Calculations on F at the O position (2-fold site) in BaO₈Cl₂ [Fddd] (1 in 32) with r2SCAN+D4 yield a substitution energy of -0.05 eV.
Calculations on α-PbO2-type GeO₂ with r²SCAN yield a bulk modulus of 260 GPa. As measured, GeO2 (Pbcn) has a bulk modulus of 256 GPa (powder, diamond-anvil X-ray diffraction).
With GGA-PBEsol, we obtain for a (010) slab of Ca-Zn-Ga compound Ca₆Zn₅Ga [Cmmm] (15.3 Å film) a work function of 3.11 eV.
Calculations on a (010) slab of Zr-Pt-Ga compound Zr₂Pt₂Ga [C2/c] (8.4 Å film) with r²SCAN yield a work function of 3.73 eV.
Calculations on the (010) surface of PtSi2 [Pnnm] (12.0 Å film) with HSE12+SOC yield a computed band gap of 0.00 eV.
With HSE12, we obtain for a (010) slab of yttrium platinum selenide (Y₇Pt₂Se₂) [Imm2] (7.5 Å film) a density of states within about 0.2 eV of the Fermi level of 0.860 states/eV per atom.
With LDA, we obtain for AgI [P63mc] a computed widest gap near the Fermi level of 1.456 eV and a computed gap between filled and empty levels of 1.456 eV. Experiment gives AgI (wurtzite, P63mc) a band gap of 2.8 eV (300 K).
With SCAN+rVV10, we obtain for Bi at the Re position in a sheet of ReOF₂ (1 in 8) an electron affinity of 6.89 eV.